Computed values

ZrNi6Zn in P-6m2 by GGA-PBEsol → theoretical density 8.927 g/cc, mean distance to the closest neighbouring atom 2.488 Å, lattice constant a 5.158 Å, cell length c 4.107 Å, average nearest-neighbor distance at the 12-coordinate Zr site 2.585 Å
W2Hf2C3 in C2/m by r²SCAN → enthalpy of formation -0.65 eV per atom
PdSe2 in Pnnm by GGA-PBEsol → calculated bandgap 0.00 eV [measured: PdSe2 (layered pentagonal, Pbca): band gap 0.5 eV (optical transmission and reflection)]
Pb2SSe in P3m1 by r²SCAN → theoretical density 6.331 g/cc, mean distance to the closest neighbouring atom 2.902 Å, lattice constant a 5.097 Å, cell length c 6.126 Å, average nearest-neighbor distance at the 4-coordinate Pb site 2.942 Å
La2LuSn2 in Immm by GGA-PBEsol → θ_D^el 222.4 K
InTa3Bi5 in P6/mmm, (10-10) biaxial strain, ε = -2% by GGA-PBEsol → average DOS within approximately ±0.2 eV of the Fermi level 0.542 states/eV per atom, total energy per atom referenced to zero strain 7.726 meV/atom, half-trace of the in-plane stress tensor (compression negative) -2.279 GPa
Ca4NiO6 in R-3c by r²SCAN → Voigt–Reuss–Hill shear modulus 72.49 GPa, VRH-averaged elastic modulus E 182.2 GPa, elastic tensor component C11 210.3 GPa, elastic tensor component C12 81.10 GPa, elastic tensor component C13 69.47 GPa
Mn2Al3Ga3 in C222, (001) biaxial strain, ε = -1.2% by PBEsol+DMFT → largest long-lived d-shell local moment in the paramagnetic state 1.745 μ_B, largest instantaneous d-electron local moment 2.443 μ_B
Mg2Sc2Hf in I4/mmm by GGA-PBEsol → average DOS within approximately ±0.2 eV of the Fermi level 0.876 states/eV per atom
Fe2Sb3 in R-3c by GGA-PBEsol → net spin moment 0.19 μB per atom
CsSbH in C2/m by PBEsol+D3(BJ) (remark: doubtful: it includes the strain energy of another functional's geometry) → enthalpy of formation -0.23 eV per atom
LaScCu2O4 in P-3m1 by GAM → cell volume per atom 16.3 Å3/atom
Pb3CdSe4 in Amm2 by evGW0@PBEsol → calculated bandgap 0.78 eV
C40 NbSi2 by PET-OMat-S (machine-learned potential) → cell volume per atom 14.8 Å3/atom [measured: volume 14.60 Å³/atom (diffraction)]
Nb2Re7 in P-3m1, keeping the V2Re7 lattice by HSE → calculated bandgap 0.00 eV
NaMnSi2O6 clinopyroxene, FM state by r²SCAN → lattice constant a 9.520 Å, b-axis length 8.610 Å, cell length c 5.368 Å, theoretical density 3.599 g/cc, mean distance to the closest neighbouring atom 1.717 Å, angle β between the conventional lattice vectors a and c 105.2 deg [measured: NaMnSi2O6 (C2/c): a = 9.513, b = 8.621, c = 5.354 Å (295 K, on the paper's own axes); NaMnSi2O6 (namansilite (pyroxene), C2/c): density 3.61 g/cm³]
In2Al2P3Sb in Cm by LAK → calculated direct band gap 1.033 eV
Mg2AgF5 in Cmcm, (001) biaxial strain, ε = -1% by HISS+SOC → calculated bandgap 5.27 eV
Ba2Y2O5 in C2/m, keeping the Ba2Sc2O5 lattice by HSE → calculated direct band gap 5.000 eV, median of the optical transition energies 10.52 eV
VNi7 in Fm-3m, (001) biaxial strain, ε = +1% by GGA-PBEsol → average DOS within approximately ±0.2 eV of the Fermi level 1.269 states/eV per atom, spin polarization near E_F -40.34 %, max. atomic spin moment m_s 0.610 μ_B, total energy per atom referenced to zero strain 1.454 meV/atom, half-trace of the in-plane stress tensor (compression negative) 2.417 GPa
Pt2Co3 in P-3m1 by GGA-PBEsol → average DOS within approximately ±0.2 eV of the Fermi level 1.450 states/eV per atom, spin polarization near E_F -78.94 %, elastic tensor component C11 220.5 GPa, elastic tensor component C12 233.7 GPa, elastic tensor component C13 119.7 GPa, elastic tensor component C33 370.5 GPa
WV2Se4Te2 in P3m1, FM state by rev-vdW-DF2 → net spin moment 0.19 μB per atom
Al2B3N3P2 in R3m by DFT-LDA (remark: doubtful: it includes the strain energy of another functional's geometry) → enthalpy of formation -0.73 eV per atom
KLaHfTiO6 in F-43m by r²SCAN → theoretical density 6.478 g/cc, mean distance to the closest neighbouring atom 2.136 Å, lattice constant a 8.005 Å, average nearest-neighbor distance at the 6-coordinate Hf site 2.054 Å
Pt8Li in I4/mmm by r²SCAN → bulk modulus K 242 GPa
CoMn2Ni6 in C2/m by SevenNet-0 (machine-learned potential) (remark: without LO-TO splitting) → top zone-centre optical mode 237 cm^-1
V5Re6Si in Cmmm by MACE-MPA-0 (machine-learned potential) → Voigt–Reuss–Hill shear modulus 124.0 GPa, VRH-averaged elastic modulus E 330.5 GPa, polycrystalline Poisson's ratio ν (Hill average) 0.333, longitudinal sound speed in the polycrystalline material 5.952 km/s, S-wave velocity of the polycrystalline material 2.978 km/s, θ_D^el 414.1 K
Eu2Pt6Si in C2/m by PET-OMat-S (machine-learned potential) (remark: without LO-TO splitting) → top zone-centre optical mode 386 cm^-1
SiSn in P3m1, -1.5% biaxial strain in the (0001) plane by GGA-PBEsol → electron band mass 0.27 mₑ
La3Fe2Co6Ni in R-3m by r²SCAN → net spin moment 0.98 μB per atom
AuPd4 in I4/mmm by GGA-PBEsol → bulk modulus K 198 GPa
CH6F6N3As in R-3m, at 4.5 GPa by r2SCAN+D3(BJ) → lowest zone-center optical phonon frequency (negative if imaginary) 86.20 cm^-1